{"compound": "PdGe", "space_group": "Pmma", "method": "r²SCAN", "remark": "doubtful", "mean magnitude of the group velocity on the Fermi surface [10⁵ m/s]": 6.857}
{"compound": "Ba2SnTiO6", "space_group": "Pmm2, orthorhombic", "system": "in the unit cell of Pb2SnTiO6", "method": "PBE", "calculated minimum direct band gap [eV]": 2.689}
{"compound": "indium monoselenide", "system": "sheet, in-plane strain: +1.5%, biaxial", "method": "HSE06@PBE", "electron affinity χ [eV]": 4.57}
{"compound": "Mg2HfSnO6", "space_group": "P4/mmm, tetragonal", "method": "MACE-MPA-0 (machine-learned potential)", "atomic volume [A^3/atom]": 13.2}
{"compound": "YCrIr3B", "space_group": "P6/mmm, hexagonal", "method": "PBE", "heat of formation [eV atom⁻¹]": -0.51}
{"compound": "fluorite-type cobalt disilicide", "system": "-4.5% biaxial strain parallel to (001)", "method": "AM05", "atomic volume [A^3/atom]": 12.1, "expt.": "unstrained CoSi2 (Fm-3m): volume 12.87 Å³/atom (diffraction)"}
{"compound": "LaYTe6", "space_group": "Amm2, orthorhombic", "system": "+0.8% biaxial strain parallel to (001)", "method": "PBE+D3(BJ)", "atomic volume [A^3/atom]": 30.2}
{"compound": "AuGaTe2", "space_group": "P3m1", "method": "PBE", "atomic volume [A^3/atom]": 32.2}
{"compound": "ordered Hf0.25Zr0.75N", "space_group": "Cmmm, orthorhombic", "system": "+1.6% (010) biaxial strain, out-of-plane dimension fixed", "method": "PET-OMat-S (machine-learned potential)", "elastic strain energy [meV/atom]": 10.78, "mean in-plane stress σ_∥ (positive = tensile) [GPa]": 8.664}
{"compound": "Pb2BiPS6", "space_group": "C2/m, monoclinic", "method": "PBEsol", "remark": "doubtful: it includes the strain energy of another functional's geometry", "heat of formation [eV atom⁻¹]": -0.19}
{"compound": "CuBaGaF6", "space_group": "P312, trigonal", "method": "PBE", "crystallographic density D_x [g cm⁻³]": 4.267, "mean nearest-neighbour (NN) spacing [Å]": 2.051, "a-axis length [Å]": 5.628, "unit-cell edge length c [Å]": 5.456, "average distance from the Cu site to its 6 nearest neighbors [Å]": 2.268}
{"compound": "ordered In0.5Ga0.5Bi", "space_group": "P4/mmm, tetragonal", "method": "PBE", "a-axis length [Å]": 4.033, "unit-cell edge length c [Å]": 6.933, "crystallographic density D_x [g cm⁻³]": 8.873, "mean nearest-neighbour (NN) spacing [Å]": 3.317, "minimum first-shell distance around Bi [Å]": 3.296, "longest Bi–neighbour distance in the first coordination sphere [Å]": 4.033}